Computed values

In the lab, Ba2ZnN2 (I4/mmm) shows a volume of 22.51 Å³/atom (diffraction). We ran PBEsol on Ba2ZnN2 in I4/mmm and found that its mean atomic volume is 22 Å3/atom.
We ran SevenNet-0+D3(BJ) (machine-learned potential) on CaSc₂ZrO₆ (calcium scandium zirconium oxide) in P4/mmm and found that its mean atomic volume is 12 Å3/atom.